ordered Mg2.5Zn0.5N2 (space group Pmmn) / r2SCAN / electronic permittivity by r2SCAN: 5.29
La2 Ni3 Si4 Zn1 (space group P-4m2), spin-orbit: if heavy / anisotropic Eliashberg theory in r²SCAN / superconducting temperature by anisotropic Eliashberg theory in r2SCAN, with any correction for spin-orbit coupling: 0.3 K
ordered InSb0.25P0.75 (space group Amm2), temperature: 300 / HSE06 / lattice thermal conductivity along c at 300 K by the Boltzmann equation in HSE06: 15.59 W/(m K)
Al1 Cu1 O1 Te1 (space group P4/nmm), (101) facet / r2SCAN (remark: perhaps lowered by a distortion) / surface energy: 0.32 J/m2
Gd3ScO6 (space group Ia-3) / r2SCAN / volume: 14.7 Å³/atom
Mo1 N2 Ti1 (space group P6_3/mmc) / r2SCAN / bulk modulus: 328 GPa
ZnTaO3 (space group P-1), (102) surface / r2SCAN / surface energy: 0.62 J/m2
O1 Sc4 (space group Cmce), (010) facet / r²SCAN+rVV10 / work function: 3.57 eV
As1 Sc3 Te3 (space group Pm-3m) / HSE06 with spin-orbit coupling / narrowing of HSE06's band gap by spin-orbit coupling: 0.00 eV
spinel MgIn2O4 (space group Fd-3m) / r²SCAN+rVV10 / density: 5.95 g/cm³ / energy above competing phases: 45 meV/atom / cohesive energy: 4.83 eV/atom
Au3 Rb1 Se2 (space group P-3m1) / r²SCAN+rVV10 / volume: 28.0 Å³/atom; vs lab value: volume 28.17 Å³/atom (diffraction)
Bi2MnSe4 (space group C2/m) / r²SCAN+rVV10 / net moment: 0.00 μB/atom